Calculated properties

MACE-MPA-0 (machine-learned potential) gives B6Mo2Ti3W (C2, No. 5) a volume of 10.4 A^3/atom.
GAM predicts that InGaAlP3 (P63mc) has a volume of 22.5 A^3/atom.
r²SCAN+SOC predicts that IrPt3 (Cmmm, No. 65) has a volume of 15.0 A^3/atom.
DFT-PBEsol gives Ba4FIN2 (R-3m, No. 166) a volume of 26.2 A^3/atom.
PET-MAD-S 1.6 (machine-learned potential) predicts that tetragonal silicon disulfide (I-42d, No. 122) (uniaxial strain ε = -1.5% along [001]) has a volume of 22.4 A^3/atom. In the lab, unstrained SiS2 (I-42d) shows a volume of 21.34 Å³/atom (diffraction).
DFT-PBEsol gives PdPtTi6 (Pm-3, No. 200) a volume of 15.5 A^3/atom.
MACE-MPA-0 (machine-learned potential) predicts that Ag2O6PV (C2/m, No. 12) (pressure: 8 GPa) has a volume of 11.8 A^3/atom. When Ag2O6PV (C2/m) at ambient pressure is measured, the volume is 12.33 Å³/atom (diffraction).
DFT-PBEsol predicts that AgIn4Ni (P4/mmm, No. 123) has a volume of 21.1 A^3/atom.